DFT results

Compound & Space group & Case & expt. & Functional & Remark & Computed band gap [eV] \\
\hline
rhombohedral MoCl$_3$ & #167 & - & - & DFT (PBEsol) & - & 0.46 \\
monoclinic Li$_2$PbGeTeS$_2$Se & #8 & - & - & r2SCAN meta-GGA & - & 1.82 \\
Gd3NiAg2 & P4/mmm & - & - & r2SCAN meta-GGA & - & 0.00 \\
tetragonal ScGe$_2$NbO$_8$ & #119 & with the lattice vectors of YGe$_2$NbO$_8$ & - & WC & - & 2.75 \\
orthorhombic AgI & #67 & - & AgI (phase not stated): band gap = 2.9 eV (298 K, direct) & DFT-LDA & - & 1.72 \\
monoclinic CoCu$_4$ & #12 & - & - & MS-B86bl & - & 0.00 \\
hexagonal LuNiAs & #194 & - & - & PBEsol+U & - & 0.00 \\
AlBN2 & R3m & +3% biaxial strain in the (0001) plane, other dimensions held & - & HSE06 hybrid DFT & - & 4.48 \\
Sb4AlNAs4 & I-4 & - & - & DFT (PBEsol) & - & 0.00 \\
trigonal ScTiN & #156 & with the lattice vectors of ScZrN & - & HSE06 hybrid DFT & - & 0.00 \\
tetragonal Cu$_3$Ge & #139 & - & - & HSE06 hybrid DFT & - & 0.00 \\
Cs2HgF5 & P4/mmm & - & - & HSE12 & - & 0.00 \\
chalcopyrite CuGaTe$_2$ & - & - & band gap = 1.23 eV (chalcopyrite) & TASK & - & 1.09 \\
tetragonal SrLiSF & #129 & - & - & BEEF-vdW & - & 3.88 \\
hexagonal YCu & #194 & - & YCu (B2 (CsCl type), Pm-3m): band gap = 0 eV (a metal, no gap) & r2SCAN meta-GGA & - & 0.00 \\
tetragonal Ta$_2$Se & #129 & +3% biaxial (001) strain at constant perpendicular cell length & unstrained Ta2Se (P4/nmm): band gap = 0 eV (a metal, no gap) & r2SCAN meta-GGA & - & 0.00 \\
TiSO & P21212 & - & - & rVV10 & - & 0.33 \\
InAl2BP4 & R3m & on the lattice of InAl2BAs4 & - & DFT (PBEsol) & doubtful: the gap is so narrow that the bands may be crossed or inverted & 0.14 \\
trigonal MgAl$_2$SnO$_6$ & #164 & - & - & DD-RSH-CAM+SOC & - & 3.22 \\
AgCNS & C2/c & at 12 GPa & AgCNS (C2/c): band gap = 3.4 eV (powder, nanostructure, diffuse reflectance) & HSE06 hybrid DFT & - & 2.56 \\
Rb2YBiTe4 & P2/m & - & - & GW (G0W0 from r2SCAN) & - & 2.48 \\
tetragonal NbSiSb & #129 & - & - & DFT-LDA & - & 0.00 \\
orthorhombic NbVO$_5$ & #40 & under biaxial strain of +1.2% in the (001) plane & - & DD-PBE0 & - & 4.61 \\
rhombohedral ordered Sn$_{0.2}$Ge$_{0.8}$ & #160 & external pressure of 1.5 GPa & - & r2SCAN meta-GGA & - & 0.00 \\